{"compound": "CdHg4Te5", "space_group": "Imm2", "system": "(010) surface, 11.5 Å film", "method": "HLE16", "computed minimum direct band gap [eV]": 1.204, "observed": "bulk CdHg4Te5 (alloy, F-43m): band gap = 0.15 eV (295 K, standard empirical value)"}
{"compound": "hexagonal LaH3O3", "space_group": "P63/m", "system": "(0001) surface, 5.7 Å film", "method": "HSE06", "computed minimum direct band gap [eV]": 5.496}
{"compound": "GaSrN", "space_group": "P4/nmm", "system": "(100) surface, 3.8 Å film", "method": "WC", "computed minimum direct band gap [eV]": 0.880}
{"compound": "ZnAg2CaF8", "space_group": "C2/m", "system": "(010) surface, 6.9 Å film", "method": "LDA", "remark": "doubtful: the gap is so narrow that the bands may be crossed or inverted", "computed minimum direct band gap [eV]": 0.138}